First-principles data

Within DFT-PBEsol, RbCeOSe (Pmm2) (+2.4% (001) biaxial strain) is found to have a DOS near E_F (about ±0.2 eV) of 1.561 states/eV per atom, a mean Fermi velocity ⟨v_F⟩ of 0.421 10⁵ m/s, a spin polarization around the Fermi energy of 97.50 %, a maximum atom-resolved spin moment of 0.755 Bohr magnetons, an energy relative to the unstrained structure of 5.431 meV per atom and an avg. in-plane stress (+ = tension) of 1.164 GPa.
anti-CdI2-type Ti2O (P-3m1) (at 6 GPa) was studied in DFT-PBEsol, where its DOS near E_F (about ±0.2 eV) equals 0.348 states/eV per atom, its mean Fermi velocity ⟨v_F⟩ equals 3.774 10⁵ m/s, its direction-averaged Drude plasma frequency equals 3.689 eV, its intraband plasma energy for polarisation parallel to the basal plane equals 3.015 eV, its intraband plasma energy for polarisation parallel to the c axis equals 4.760 eV and its orientationally averaged ρλ figure of merit equals 16.10 10⁻¹⁶ Ω m².
Within DFT (LDA), ordered Si2.5Ge0.5C2 (I-4m2) (ε_[001] = +1.5%, uniaxial) is found to have a DOS near E_F (about ±0.2 eV) of 0.139 states/eV per atom.
SrCu2O3 (Cmmm) (under 4.5 GPa) was studied in DFT-r2SCAN, where its DOS near E_F (about ±0.2 eV) equals 0.300 states/eV per atom.
Ge4SnSeTe4 (P4mm) was studied in LAK (remark: doubtful), where its DOS near E_F (about ±0.2 eV) equals 0.356 states/eV per atom.
CeZnCuO4 (I4mm) (lattice parameters set to CeCdCuO4 values) was studied in DFT-PBEsol, where its DOS near E_F (about ±0.2 eV) equals 0.172 states/eV per atom.
Within PBE+SOC, bcc Ta is found to have a DOS near E_F (about ±0.2 eV) of 1.407 states/eV per atom and a mean Fermi velocity ⟨v_F⟩ of 5.722 10⁵ m/s.
Within DFT-PBE, Pt2Ni2GeSi3 (Pm) (uniaxial ε_[001] = +3.6%, ε_⊥ = 0) is found to have a DOS near E_F (about ±0.2 eV) of 0.307 states/eV per atom, an energy relative to the unstrained structure of 12.70 meV per atom and an axial stress under uniaxial loading (tensile positive) of 7.675 GPa.
Within DFT-r2SCAN, Hg3GaN (Pm-3m) is found to have a DOS near E_F (about ±0.2 eV) of 0.519 states/eV per atom.
Within SCAN, LaNi2Si (R-3m) is found to have a DOS near E_F (about ±0.2 eV) of 0.593 states/eV per atom and a mean Fermi velocity ⟨v_F⟩ of 4.684 10⁵ m/s.
CaRuO2S (P4/mmm) was studied in DFT-PBE, where its DOS near E_F (about ±0.2 eV) equals 0.558 states/eV per atom.
TaNiAgZn (P4mm) (under 8 GPa) was studied in revPBE, where its DOS near E_F (about ±0.2 eV) equals 0.722 states/eV per atom.
Within DFT-PBE, TaWTi (P3m1) is found to have a DOS near E_F (about ±0.2 eV) of 1.291 states/eV per atom and a mean Fermi velocity ⟨v_F⟩ of 2.965 10⁵ m/s.
Within DFT-PBEsol, rock-salt TaC (Fm-3m) is found to have a DOS near E_F (about ±0.2 eV) of 0.312 states/eV per atom and a mean Fermi velocity ⟨v_F⟩ of 9.633 10⁵ m/s.
Within rev-vdW-DF2, GaAlTe3 (C2/m) (remark: doubtful) is found to have a DOS near E_F (about ±0.2 eV) of 0.133 states/eV per atom.
Fe2CoNi (P4/mmm) (-0.5% biaxial strain in the (100) plane) was studied in DFT-PBEsol, where its DOS near E_F (about ±0.2 eV) equals 1.169 states/eV per atom, its mean Fermi velocity ⟨v_F⟩ equals 2.366 10⁵ m/s, its spin polarization around the Fermi energy equals -75.69 %, its maximum atom-resolved spin moment equals 2.659 Bohr magnetons, its energy relative to the unstrained structure equals -0.058 meV per atom and its avg. in-plane stress (+ = tension) equals 0.005 GPa.
CuZn (R-3m) (+1.5% biaxial strain in the (0001) plane) was studied in DFT-PBE, where its DOS near E_F (about ±0.2 eV) equals 0.277 states/eV per atom and its avg. in-plane stress (+ = tension) equals 3.070 GPa.
Within DFT (LDA), Hf2MoSi6 (I4/mmm) is found to have a DOS near E_F (about ±0.2 eV) of 0.376 states/eV per atom.
LuYTi2O6 (P4/mmm) was studied in DFT-PBEsol, where its DOS near E_F (about ±0.2 eV) equals 0.381 states/eV per atom.
ZrNb2CN2 (I4/mmm) (+1.5% (110) biaxial strain) was studied in DFT-PBE, where its DOS near E_F (about ±0.2 eV) equals 0.409 states/eV per atom.
W7Co (Im-3m) was studied in DFT (LDA), where its DOS near E_F (about ±0.2 eV) equals 0.771 states/eV per atom, its spin polarization around the Fermi energy equals -14.27 % and its maximum atom-resolved spin moment equals 0.884 Bohr magnetons.
MnPtSb (F-43m) was studied in DFT (LDA), where its DOS near E_F (about ±0.2 eV) equals 0.302 states/eV per atom, its mean Fermi velocity ⟨v_F⟩ equals 6.791 10⁵ m/s, its spin polarization around the Fermi energy equals 79.27 % and its maximum atom-resolved spin moment equals 3.725 Bohr magnetons. In experiments on it, the ordered moment is 4.02 μB (for Mn, XMCD sum rules).
VZn3 (Pm-3m) (under biaxial strain of -4.5% in the (001) plane, other dimensions fixed) was studied in WC, where its DOS near E_F (about ±0.2 eV) equals 0.410 states/eV per atom, its mean Fermi velocity ⟨v_F⟩ equals 4.036 10⁵ m/s, its energy relative to the unstrained structure equals 61.95 meV per atom and its avg. in-plane stress (+ = tension) equals -18.33 GPa.
ThCr2Si2-type LaPd2As2 (+3% (001) biaxial strain) was studied in AM05, where its DOS near E_F (about ±0.2 eV) equals 0.329 states/eV per atom.